First-principles data

Task: estimate the r²SCAN+U result for FeTiTaO6 (space group C2/m).
Answer: formation energy -2.8 eV per atom

Q: What does r²SCAN give for YZr5N8 (space group I-4)?
A: The formation energy is -1.6 eV per atom.

Q: What does r²SCAN give for CaAlCrO4 (space group P-1)?
A: The formation energy is -3.0 eV per atom.

Task: estimate the r²SCANh result for Ag2HgGeS4 (space group Pc).
Answer: formation energy -0.3 eV per atom

Task: estimate the r²SCAN+rVV10 result for BeGa2Se4 (space group I-4).
Answer: formation energy -0.8 eV per atom

Q: What does r²SCAN+rVV10 give for K2BaSiTe4 (space group P-421c)?
A: The formation energy is -1.1 eV per atom.

Task: estimate the HSE06+D3 result for W4(AsN2)(N3)23 (space group P1).
Answer: formation energy 0.7 eV per atom

Task: estimate the r²SCAN+rVV10 result for Hg3Cd8MoAsTe8Se3 (space group P1).
Answer: formation energy -0.3 eV per atom

Q: What does HSE give for Zr2TiN4 (space group Pnma)?
A: The formation energy is -1.5 eV per atom.

Task: estimate the r²SCAN result for ScB3C3 (space group P-62m).
Answer: formation energy -0.4 eV per atom

Task: estimate the r²SCAN result for Eu3GaO (space group Pm-3m).
Answer: formation energy -1.4 eV per atom

Q: What does r²SCAN give for ScPtAl (space group P-62m)?
A: The formation energy is -1.2 eV per atom.

Task: estimate the r²SCAN+rVV10 result for CoGaS3 (space group P-3m1).
Answer: formation energy -0.6 eV per atom

Q: What does r²SCAN give for Nb3PbC2S2 (space group R-3m)?
A: The formation energy is -0.8 eV per atom.

Q: What does r²SCAN give for Ca3Lu2O6 (space group P-3m1)?
A: The formation energy is -3.5 eV per atom.

Q: What does r²SCAN give for Sc7WN9 (space group P312)?
A: The formation energy is -1.8 eV per atom.

Q: What does GGA-PBEsol give for cubic perovskite KTO?
A: The formation energy is -2.7 eV per atom.
Experiment gives it a formation enthalpy of -1408 kJ/mol (perovskite, powder, calorimetry).

Task: estimate the r²SCAN+rVV10 result for Ba2InBi2F (space group P212121).
Answer: formation energy -1.7 eV per atom

Q: What does HSEsol give for CrVO4-type indium phosphate (space group Cmcm)?
A: The formation energy is -2.2 eV per atom.

Task: estimate the r²SCANh result for ilmenite-type NiMnO3 (space group R-3).
Answer: formation energy -1.8 eV per atom

Task: estimate the r²SCAN+rVV10 result for La6Co11Ga3 (space group I-42m).
Answer: formation energy -0.2 eV per atom

Q: What does r²SCAN+rVV10 give for Rb2GdScO4 (space group P2/c)?
A: The formation energy is -2.9 eV per atom.

Q: What does r²SCAN give for Th3As3Te (space group R3c)?
A: The formation energy is -1.5 eV per atom.

Task: estimate the r²SCAN+rVV10 result for Mn2Ga2Se5 (space group P-3m1).
Answer: formation energy -0.8 eV per atom

Q: What does r²SCANh give for Mg5Zn21Ga2Se28 (space group Cm)?
A: The formation energy is -1.0 eV per atom.

Task: estimate the r²SCAN result for RuPt (space group P4/mmm).
Answer: formation energy 0.0 eV per atom

Q: What does r²SCAN give for MgPd5Au6 (space group P-3m1)?
A: The formation energy is -0.2 eV per atom.

Q: What does r²SCAN give for MgCoPt2 (space group P4/mmm)?
A: The formation energy is -0.5 eV per atom.

Task: estimate the r²SCAN+rVV10 result for CsIn4As3Se2 (space group P-4m2).
Answer: formation energy -0.7 eV per atom

Q: What does r²SCAN+rVV10 give for NaSr4B3N6 (space group Im-3m)?
A: The formation energy is -1.3 eV per atom.

Task: estimate the r²SCAN result for CsPt4SiTe2 (space group P4/mmm).
Answer: formation energy -0.6 eV per atom

Task: estimate the r²SCAN+rVV10 result for LiCdAl3As4 (space group P-43m).
Answer: formation energy -0.5 eV per atom